Calculated properties

Calculations on Na2Li2Sr2CaSi2N6 (Cm) with an estimate of Ce³⁺'s light (PBEsol ΔSCF and a learned potential's force constants, scaled to measurement) yield a predicted energy of the 5d–4f luminescence of Ce³⁺ of 2.30 eV. With an estimate of Ce³⁺'s light (r2SCAN+U ΔSCF and a learned potential's force constants, scaled to measurement), we obtain for Rb2GdScO4 (Pnnm) a predicted energy of the 5d–4f luminescence of Ce³⁺ of 1.75 eV.